DFT results

| Crystal | Symmetry | System | Method | Cell volume per atom [Å3/atom] | observed |
|---|---|---|---|---|---|
| TaHfN2 | No. 187 | - | PET-OMat-S (machine-learned potential) | 11.4 | - |
| alpha-quartz SiO2 | P3221 | +1% uniaxial strain along [11-20] | Vashishta (force field) | 12.7 | unstrained SiO2 (P3221): volume 13.03 Å³/atom (diffraction) |